We ran DFT-r2SCAN on RuBa3P3 [Cmce, No. 64] (remark: the magnetic order is undecided) and found that its largest local moment is 0.41 μB, its saturation magnetic polarisation Js is 0.00 T, its Fermi-level spin polarization magnitude is 0.00 % and its energy of the lowest non-ferromagnetic order relative to the ferromagnetic state is -3 meV per magnetic atom.
We ran DFT-r2SCAN on FeAsTe [P21/c, No. 14] and found that its largest local moment is 1.21 μB, its saturation magnetic polarisation Js is 0.00 T, its Fermi-level spin polarization magnitude is 0.00 % and its energy of the lowest non-ferromagnetic order relative to the ferromagnetic state is -30 meV per magnetic atom.
When CuTiO5Te [P-1, No. 2] is calculated with r2SCAN+rVV10 (remark: the magnetic order is undecided), the largest local moment is 0.68 μB, the saturation magnetic polarisation Js is 0.11 T and the energy of the lowest non-ferromagnetic order relative to the ferromagnetic state is 0.0 meV per magnetic atom.
When AlMnV7Hf3 [P3m1, No. 156] is calculated with DFT-r2SCAN (remark: the magnetic order is undecided), the largest local moment is 3.73 μB, the saturation magnetic polarisation Js is 0.14 T, the Fermi-level spin polarization magnitude is 7 % and the energy of the lowest non-ferromagnetic order relative to the ferromagnetic state is 6 meV per magnetic atom.
When Au2FeZr5 [P4mm, No. 99] is calculated with DFT-r2SCAN (remark: the magnetic order is undecided), the largest local moment is 1.85 μB, the saturation magnetic polarisation Js is 0.05 T, the Fermi-level spin polarization magnitude is 11 % and the energy of the lowest non-ferromagnetic order relative to the ferromagnetic state is 1 meV per magnetic atom.
When Ta2Mn3Ge [P-3m1] is calculated with DFT-r2SCAN, the largest local moment is 0.95 μB, the saturation magnetic polarisation Js is 0.15 T, the Fermi-level spin polarization magnitude is 100 % and the energy of the lowest non-ferromagnetic order relative to the ferromagnetic state is 27 meV per magnetic atom.
When Hf3Al2N5 [P3m1, No. 156] is calculated with DFT-r2SCAN, the largest local moment is 0.05 μB, the saturation magnetic polarisation Js is 0.00 T and the Fermi-level spin polarization magnitude is 0.00 %.
When Ru2SrO4 [I41, No. 80] is calculated with DFT-r2SCAN, the largest local moment is 1.07 μB, the saturation magnetic polarisation Js is 0.00 T and the energy of the lowest non-ferromagnetic order relative to the ferromagnetic state is -85 meV per magnetic atom.
When Mn6P2Te3 [Cmme] is calculated with r2SCAN+rVV10, the largest local moment is 4.15 μB, the saturation magnetic polarisation Js is 0.00 T and the energy of the lowest non-ferromagnetic order relative to the ferromagnetic state is -368.9 meV per magnetic atom.
We ran r2SCAN+U+rVV10 on MoFeCl6 [P-62m, No. 189] and found that its largest local moment is 4.03 μB, its saturation magnetic polarisation Js is 0.00 T and its energy of the lowest non-ferromagnetic order relative to the ferromagnetic state is -94 meV per magnetic atom.
When SnCr3Ti3GeSi [P-6, No. 174] is calculated with DFT-r2SCAN, the largest local moment is 2.41 μB, the saturation magnetic polarisation Js is 0.42 T, the Fermi-level spin polarization magnitude is 7 % and the energy of the lowest non-ferromagnetic order relative to the ferromagnetic state is 100 meV per magnetic atom.
We ran r2SCAN+U on Al3MnLi3O7 [R3m, No. 160] and found that its largest local moment is 3.70 μB, its saturation magnetic polarisation Js is 0.00 T and its energy of the lowest non-ferromagnetic order relative to the ferromagnetic state is -429 meV per magnetic atom.
We ran r2SCAN+U+rVV10 on NiSc2SbO6 [I212121] and found that its largest local moment is 1.69 μB, its saturation magnetic polarisation Js is 0.00 T and its energy of the lowest non-ferromagnetic order relative to the ferromagnetic state is -2 meV per magnetic atom.
We ran r2SCAN+U on Pd2NiO3 [C2/c, No. 15] and found that its largest local moment is 1.59 μB, its saturation magnetic polarisation Js is 0.00 T and its energy of the lowest non-ferromagnetic order relative to the ferromagnetic state is -12 meV per magnetic atom.
When Co12Rh3Pt [Imm2] is calculated with revTPSS, the largest local moment is 1.85 μB, the saturation magnetic polarisation Js is 1.51 T, the Fermi-level spin polarization magnitude is 56 % and the energy of the lowest non-ferromagnetic order relative to the ferromagnetic state is 266 meV per magnetic atom.
When CuCoB2O5 [P-1] is calculated with r2SCAN+U (remark: the magnetic order is undecided), the largest local moment is 2.58 μB and the energy of the lowest non-ferromagnetic order relative to the ferromagnetic state is -4.5 meV per magnetic atom.
We ran DFT-PBEsol on Ni3Co [P63/mmc, No. 194] and found that its largest local moment is 1.76 μB, its saturation magnetic polarisation Js is 1.02 T, its Fermi-level spin polarization magnitude is 82 % and its energy of the lowest non-ferromagnetic order relative to the ferromagnetic state is 47 meV per magnetic atom. As measured, Co0.25Ni0.75 (alloy, Fm-3m) has a saturation moment per atom of 0.89 μB. As measured, Ni3Co (alloy, Fm-3m) has an ordered moment of 1.9 μB (for Co, neutron diffuse scattering).
When VOF [Pnma] is calculated with r2SCAN+U (remark: the magnetic order is undecided), the largest local moment is 1.59 μB, the saturation magnetic polarisation Js is 0.78 T and the energy of the lowest non-ferromagnetic order relative to the ferromagnetic state is 0.1 meV per magnetic atom.
We ran r2SCAN+U on Ga6FeCu5O13 [P-6m2, No. 187] and found that its largest local moment is 3.54 μB, its saturation magnetic polarisation Js is 0.00 T and its energy of the lowest non-ferromagnetic order relative to the ferromagnetic state is -195 meV per magnetic atom.
We ran r2SCAN+rVV10 on SnNiSb2S6 [P-3m1, No. 164] and found that its largest local moment is 1.33 μB, its saturation magnetic polarisation Js is 0.00 T, its Fermi-level spin polarization magnitude is 0.00 % and its energy of the lowest non-ferromagnetic order relative to the ferromagnetic state is -9 meV per magnetic atom.
We ran DFT-r2SCAN on AuMnSi2 [P4/mmm, No. 123] and found that its largest local moment is 0.80 μB, its saturation magnetic polarisation Js is 0.01 T, its Fermi-level spin polarization magnitude is 2 % and its energy of the lowest non-ferromagnetic order relative to the ferromagnetic state is -13 meV per magnetic atom.
We ran DFT-HSE06 on IrLi2TeSe5 [P-1, No. 2] and found that its largest local moment is 0.11 μB and its saturation magnetic polarisation Js is 0.00 T.
When AlGa4Ru6Cr [Immm, No. 71] is calculated with DFT-r2SCAN, the largest local moment is 2.48 μB, the saturation magnetic polarisation Js is 0.07 T, the Fermi-level spin polarization magnitude is 37 % and the energy of the lowest non-ferromagnetic order relative to the ferromagnetic state is 12 meV per magnetic atom.
We ran r2SCAN+U on Fe6In7AlO21 [P63/m] and found that its largest local moment is 3.89 μB, its saturation magnetic polarisation Js is 0.00 T and its energy of the lowest non-ferromagnetic order relative to the ferromagnetic state is -167 meV per magnetic atom.